{"formula": "ZnGeSb₂", "sg": "Pmma", "xc": "r2SCAN+rVV10", "volume [A^3/atom]": 28}
{"formula": "ScIr₆Sn", "sg": "Fm-3m", "case": "(110) face", "xc": "DFT (r2SCAN)", "work function φ [eV]": 4.5}
{"formula": "cubic niobium monocarbide", "case": "compare: mixture", "experimental value": "volume = 11.16 Å³/atom (diffraction), formation enthalpy = -138.1 kJ/mol (cubic, 298 K)", "xc": "DFT-LDA", "V_LDA [A^3/atom]": 10.84, "LDA formation energy [eV atom⁻¹]": -0.628}
{"formula": "Nb₂InSn", "sg": "Pm", "xc": "DFT (r2SCAN)", "volume [A^3/atom]": 21}